DFT results

HSE06 run on Ru2RhAl4 (R-3m) finished: near-Fermi-level density of states (DOS, window half-width ≈ 0.2 eV) = 0.240 states/eV per atom
GGA-PBEsol run on K3SiF7 (P4/mbm) (remark: doubtful) finished: orientationally averaged effective hole mass (harmonic average) = 5.676 mₑ
rVV10 run on C₂₈H₁₂F₄N₄O₂S₂ (P1̄), at 3 GPa (remark: without LO-TO splitting) finished: top zone-centre optical mode = 3148 cm-1
r²SCAN run on CrRu2Pt6 (C2/m), on the lattice of CrRu2Rh6 finished: near-Fermi-level density of states (DOS, window half-width ≈ 0.2 eV) = 1.057 states/eV per atom
r²SCAN run on Ag₂CuPTe₄ (I4̄) finished: formation energy from the elements = 0.0 eV/atom
HSE06 run on WCo₄Pd₄ (Cm) finished: near-Fermi-level density of states (DOS, window half-width ≈ 0.2 eV) = 0.369 states/eV per atom, spin polarization ratio near the Fermi energy = -16.63 %, maximum atom-resolved spin moment = 2.207 Bohr magnetons
r²SCAN run on 4H-zinc monosulfide (P6₃mc) finished: volume per atom = 20 Å3/atom; vs lab value: volume = 19.81 Å³/atom (4-layer polytype, diffraction)
LDA run on C₈H₆CrO₄ (P1̄) finished: theoretical minimum direct band gap = 2.867 eV
SCAN run on Ti₂Pt₂S₃Se₅ (Pm) finished: lowest photon energy hν with α ≥ 10 μm⁻¹ = 1.201 eV, spectral reflectance at 589 nm = 43.49 %, refractive index at 589 nm = 3.678, extinction coefficient κ (λ = 589 nm) = 2.038, refractive index at 193 nm = 1.911, extinction coefficient κ (λ = 193 nm) = 1.382
LDA run on InGa₄AlN₆ (P3) finished: volume per atom = 12 Å3/atom
PET-OMat-S (machine-learned potential) run on LaAu₄Ag (F4̄3m) finished: lowest zone-center optical phonon frequency (negative if imaginary) = 38.26 cm-1
SevenNet-0 (machine-learned potential) run on Mg₃AuAg₂ (P4/mmm) finished: Voigt–Reuss–Hill shear modulus = 13.15 GPa, Hill-averaged Young's modulus = 37.08 GPa, c11 = 73.06 GPa, c12 = 68.31 GPa, c13 = 65.26 GPa, c33 = 73.21 GPa
r²SCAN run on BaCa2NP (P4/mmm), at 4.5 GPa (remark: doubtful) finished: length of lattice vector c = 5.195 Å
MACE-MPA-0 (machine-learned potential) run on HfScIr₂ (P4/mmm) finished: relative energy E_rel (reference: Fm3̄m ordering) = -2.430 meV atom⁻¹
r²SCAN run on CdCoO₂ (P4/mmm) finished: c12 = 135.7 GPa, c13 = 105.8 GPa, c33 = 226.5 GPa, c44 = 49.52 GPa, maximum atom-resolved spin moment = 2.687 Bohr magnetons, ν_VRH = 0.333
TM run on Hf₃SnSe₇Te (P3m1) (remark: doubtful: it includes the strain energy of another functional's geometry) finished: formation energy from the elements = -1.1 eV/atom